HSE12 run on Au2NiSn [P4/nmm] (remark: doubtful: it relaxed to a cell whose proportions differ from the given one's by over 8%) finished: volume = 16.5 Å³/atom
mBEEF run on InGa2TeSe2 [P3m1] finished: hole mass (harmonic mean over directions) = 0.316 m_e
DD-r2SCANH run on Sb4N6O [Pnnm] finished: calculated band gap = 3.24 eV
PBEsol+SOC run on LuMn6Se8 [Fm-3m] (remark: not the ground state) finished: magnetic moment = 1.69 μB/atom
r2SCAN run on EuHg [Pm-3m], started as CsCl type finished: volume = 28.7 Å³/atom [experiment: volume = 29.21 Å³/atom (diffraction)]
HSE06 run on Ru8Si [I4/mmm], uniaxial strain ε = +2.4% along [110] finished: volume = 13.4 Å³/atom
MS2 run on Hf3FeRh2 [P4/mmm], +2.4% biaxial strain parallel to (001) finished: density of states within about 0.2 eV of the Fermi level = 0.701 states/eV per atom, spin polarisation near the Fermi level = 24.31 %, largest spin moment on one atom = 1.157 μB
MACE-MPA-0 (machine-learned potential) run on Ba2IrHgN [P4/mmm] finished: formation energy = -0.46 eV/atom
PET-OMAD-S (machine-learned potential) run on CuGaF4 [P-43m], pressure: 4 GPa finished: volume = 13.5 Å³/atom
PET-OMat-S (machine-learned potential) run on Mg4Pt2PdAu [R-3m] finished: formation energy = -0.75 eV/atom
GFN1-xTB (tight binding) run on h-BN [P63/mmc] finished: electron effective mass = 0.71 m_e
AM05 run on MgCuZn2Se4 [I-42m], -2% uniaxial strain along [100] (remark: doubtful: the average over energy may be far from the value at the Fermi level itself, and can even change the other way) finished: density of states within about 0.2 eV of the Fermi level = 0.625 states/eV per atom
PET-OMat-S (machine-learned potential) run on RuCo3Si8 [Cmmm] finished: formation energy = -0.39 eV/atom
PET-OMAD-S (machine-learned potential) run on Zr2Si3Ge [Amm2] finished: formation energy = -0.73 eV/atom
r2SCAN+rVV10 run on C4H8Cl2N8Zn [P21/c], pressure: 3 GPa finished: calculated band gap = 4.79 eV
BLYP run on PdAu2AgIn2 [R3m] finished: density of states within about 0.2 eV of the Fermi level = 0.377 states/eV per atom
PBEsol run on Hf2W2C3 [C2/m], in the Hf2Ta2C3 lattice finished: calculated band gap = 0.00 eV
PET-OMat-S (machine-learned potential) run on In2VCl5Br [I4mm] finished: formation energy = -1.17 eV/atom
HSE06 run on CrPt2Cd [P4/mmm], in the CrPt2Ag lattice finished: magnetic moment = 0.00 μB/atom
r2SCAN run on TiAu2 [I4/mmm], +0.75% biaxial strain parallel to (110) finished: volume = 17.1 Å³/atom [experiment: unstrained TiAu2 (I4/mmm): volume = 16.74 Å³/atom (diffraction)]
r2SCAN run on zinc-blende TaN finished: density = 12.16 g/cm³, mean distance to the nearest neighbour = 2.052 Å, lattice constant a = 4.740 Å, shortest distance from Ta to another atom = 2.052 Å [experiment: TaN (phase not stated): density = 13.7 g/cm³ (bulk)]
PBEsol run on Fe4Pt3Mn [Pmmm] finished: magnetic moment = 1.90 μB/atom
HSE06 run on InGaAs2 [P3m1], on the lattice of InGaP2 finished: calculated smallest direct gap = 0.990 eV [experiment: Ga0.5In0.5As (alloy, F-43m): band gap = 0.72 eV (polycrystal, 300 K, direct, n = 5e16 to 2.5e18 cm-3, photoconductivity)]
HSE12 run on SrMg2La [Fm-3m] finished: density of states within about 0.2 eV of the Fermi level = 0.679 states/eV per atom, mean Fermi velocity = 5.050 10⁵ m/s